{"compound": "ordered RuGe0.5Si0.5", "space_group": "P4/mmm, #123", "system": "ε_biax = -2% in the (110) plane", "method": "DFT (PBEsol)", "remark": "doubtful", "Fermi velocity averaged over the Fermi surface [10⁵ m/s]": 7.597}
{"compound": "ScAlO3", "space_group": "R32, #155", "system": "-2.4% uniaxial deformation along [0001]", "method": "PET-OMat-S (machine-learned potential)", "atomic volume [Å³ per atom]": 10, "experiment": "unstrained ScAlO3 (Pnma): volume = 9.30 Å³/atom (diffraction)"}
{"compound": "NaAlTe2", "space_group": "P3m1, #156", "method": "SevenNet-0 (machine-learned potential)", "lowest zone-center optical phonon frequency (negative if imaginary) [cm⁻¹]": 34.44}
{"compound": "RhAuBi4", "space_group": "I422, #97", "method": "DFT-LDA", "calculated Eg [eV]": 0.0}
{"compound": "PtSTe", "space_group": "P-6m2, #187", "method": "optB88-vdW", "enthalpy of formation [eV atom⁻¹]": 0.0}
{"compound": "ordered CuSe0.5Te0.5", "space_group": "P-6m2, #187", "system": "+0.8% uniaxial deformation along [0001]", "method": "DFT (PBEsol)", "atomic volume [Å³ per atom]": 18}
{"compound": "K4AgAuSbAs", "space_group": "Cm", "system": "-0.75% biaxial strain in the (001) plane", "method": "DFT (PBEsol)", "electron band mass [m_0]": 0.32}
{"compound": "MgY2Te4", "space_group": "P-6m2, #187", "method": "DFT (PBE)", "electron band mass [m_0]": 1.05}
{"compound": "Pb2TiZrO6", "space_group": "Amm2, #38", "method": "MACE-MPA-0 (machine-learned potential)", "remark": "doubtful: it relaxed to a cell whose proportions differ from the given one's by over 8%", "modulus of rigidity (Hill average) [GPa]": 25.21, "modulus of elasticity (Hill average) [GPa]": 66.98, "polycrystalline Poisson's ratio ν (Hill average)": 0.328, "polycrystalline longitudinal sound velocity [km/s]": 3.689, "transverse acoustic velocity vT in polycrystalline form [km/s]": 1.865, "elastic-constant Debye temperature TD [K]": 253.1, "experiment": "PbZr0.5Ti0.5O3 (alloy): shear modulus = 30 GPa (ceramic, sample possibly porous)"}
{"compound": "LiCaHfNbO6", "space_group": "F-43m, #216", "method": "DFT (PBEsol)", "calculated density [g/cm^3]": 5.365, "average nearest-neighbor distance ⟨dNN⟩ [angstrom]": 2.144, "cell length a [angstrom]": 8.005, "average nearest-neighbor distance at the 12-coordinate Li site [angstrom]": 2.831}
{"compound": "L12 Pt3Ag", "system": "ε_biax = +1% in the (110) plane", "method": "WC", "calculated Eg [eV]": 0.0}
{"compound": "Mn4Al11", "space_group": "P-1", "system": "+3.6% biaxial strain in the (100) plane", "method": "DFT (PBE)", "magnetic moment per atom [μB per atom]": 0.2}
{"compound": "HfTa3C4", "space_group": "Pm-3m, #221", "system": "(111) biaxial strain, ε∥ = +3%, ε⊥ = 0", "method": "DFT (PBEsol)", "calculated Eg [eV]": 0.0}
{"compound": "TiWIr3Ni3", "space_group": "Pmm2, #25", "method": "PET-OMat-S (machine-learned potential)", "modulus of rigidity (Hill average) [GPa]": 124.9, "modulus of elasticity (Hill average) [GPa]": 322.1, "polycrystalline Poisson's ratio ν (Hill average)": 0.290, "polycrystalline longitudinal sound velocity [km/s]": 5.256, "transverse acoustic velocity vT in polycrystalline form [km/s]": 2.860, "elastic-constant Debye temperature TD [K]": 400.1}
{"compound": "MnPt2Ni9", "space_group": "P4/mmm, #123", "method": "DFT (PBEsol)", "DOS near EF (about ±0.4 eV) [states/eV per atom]": 1.346, "spin polarization near the Fermi level [%]": -34.71, "largest atomic spin magnetic moment [μ_B]": 3.184}
{"compound": "SnV3Ge4", "space_group": "P-43m, #215", "method": "MACE-MPA-0 (machine-learned potential)", "remark": "without LO-TO splitting", "top zone-centre optical mode [cm⁻¹]": 258}
{"compound": "Cd4CCl4", "space_group": "I4/mmm, #139", "method": "DFT (PBEsol)", "enthalpy of formation [eV atom⁻¹]": -0.3}
{"compound": "VGeSi", "space_group": "F222", "system": "on the lattice of TiGeSi", "method": "DFT (PBEsol)", "average nearest-neighbor distance ⟨dNN⟩ [angstrom]": 2.570, "average nearest-neighbor distance at the 10-coordinate V site [angstrom]": 2.711}
{"compound": "Au7Cu3", "space_group": "C2, #5", "system": "ε_biax = -3% in the (100) plane", "method": "PBE+D3(BJ)", "remark": "doubtful: the k-mesh, or the interpolation on it, may be too coarse", "DOS near EF (about ±0.2 eV) [states/eV per atom]": 0.287}
{"compound": "ordered Zr0.5Ti0.5Ge", "space_group": "Pmma, #51", "method": "PET-OMat-S (machine-learned potential)", "atomic volume [Å³ per atom]": 18}
{"compound": "HfZr3N4", "space_group": "Cmmm", "system": "+1.6% biaxial strain in the (010) plane", "method": "r2SCAN meta-GGA", "DOS near EF (about ±0.2 eV) [states/eV per atom]": 0.340}
{"compound": "LaFe2", "space_group": "Fd-3m, #227", "system": "FM", "method": "DFT (PBEsol)", "magnetic moment per atom [μB per atom]": 1.2}
{"compound": "Cd2SSe", "space_group": "P3m1", "system": "+3% uniaxial strain along [0001], other dimensions held", "method": "PBE+D3(BJ)", "calculated Eg [eV]": 0.6}
{"compound": "HgZn7Se4S4", "space_group": "Pm, #6", "system": "ε_biax = +1% in the (001) plane", "method": "DFT (PBE)", "maximum distance from Se to its first-shell neighbors [angstrom]": 2.663, "(001) out-of-plane strain [%]": -0.597}